Calculated properties

## Ga3AlPSb3 [P3m1]
SevenNet-l3i5 (machine-learned potential) results
cell volume per atom: 27.3 Å^3/atom

## WBa3S6 [Fm-3m], at 1.5 GPa
PET-OMAD-S (machine-learned potential) results
cell volume per atom: 27.6 Å^3/atom

## L12 Co3Nb [Pm-3m]
PBE results
cell volume per atom: 12.0 Å^3/atom

## YScO3 [R3c]
MACE-MPA-0+D3(BJ) (machine-learned potential) results
cell volume per atom: 12.9 Å^3/atom

## ZnScAlSe4 [R3m], at 4 GPa
PBEsol results
cell volume per atom: 21.9 Å^3/atom

## InBNSb [Cm], at 1.5 GPa
PBE+D3(BJ) results
cell volume per atom: 17.4 Å^3/atom

## alpha-quartz silicon dioxide [P3221]
rigid-ion Morse (force field) results
cell volume per atom: 12.7 Å^3/atom
measured: volume = 12.57 Å³/atom (diffraction)

## AlB5N4P2 [Cm]
LDA results
cell volume per atom: 10.9 Å^3/atom

## EuTm2O4 [Pnma]
PBE+U results
cell volume per atom: 14.3 Å^3/atom

## NiFeSrO4 [Cm]
PBE+U results
cell volume per atom: 14.5 Å^3/atom

## Ti5ZrN6 [C2/m], +0.5% uniaxial strain along [100]
PBE results
cell volume per atom: 10.1 Å^3/atom

## AlCo2Lu2 [Fdd2]
PBE results
cell volume per atom: 17.7 Å^3/atom